{"formula": "B33 HfPt", "sg": "Cmcm, no. 63", "xc": "DFT (r2SCAN)", "energy of formation [eV/atom]": -1.24, "observed": "formation enthalpy -226 kJ/mol (experimental value quoted from Gachon et al.)"}
{"formula": "alpha-B₃BiO₆", "xc": "revTPSS", "volume [Å³/atom]": 11.9, "observed": "volume 11.13 Å³/atom (diffraction)"}
{"formula": "rutile MnF2", "sg": "P42/mnm", "xc": "B3LYP", "remark": "of the electrons alone, at long wavelengths", "refractive index": 1.52, "birefringence": 0.0256, "observed": "refractive index 1.4 (single crystal, at 6000 nm), size of the birefringence 0.029 (at 632 nm)"}
{"formula": "γ-Ni₂O₄Si", "xc": "BEEF-vdW", "lattice constant a [Å]": 8.161, "observed": "a = 8.042 Å (spinel, X-ray powder diffraction)"}
{"formula": "smithsonite (ZnCO3)", "sg": "R-3c", "xc": "vdW-DF2", "isotropic shear modulus [GPa]": 45.3, "isotropic Young's modulus [GPa]": 119, "isotropic Poisson's ratio": 0.316, "elastic constant C11 [GPa]": 211, "elastic constant C12 [GPa]": 97.7, "elastic constant C13 [GPa]": 64.5}
{"formula": "B₃NaO₅", "sg": "P2₁/c, no. 14", "xc": "PBE0", "energy of formation [eV/atom]": -2.49, "observed": "formation enthalpy -2299.1 kJ/mol (monoclinic, 298 K)"}
{"formula": "BiPS₄", "sg": "Ibca, no. 73", "xc": "r²SCAN-L", "lattice constant a [Å]": 11.198, "lattice constant b [Å]": 10.679, "lattice constant c [Å]": 19.791, "observed": "a = 10.601, b = 11.112, c = 19.661 Å (diffraction, on the paper's own axes)"}
{"formula": "BrOTi", "sg": "Pmmn, no. 59", "case": "structure optimized with r2SCAN+rVV10+U", "xc": "r²SCAN0", "calculated band gap [eV]": 3.48, "observed": "band gap 1.65 eV"}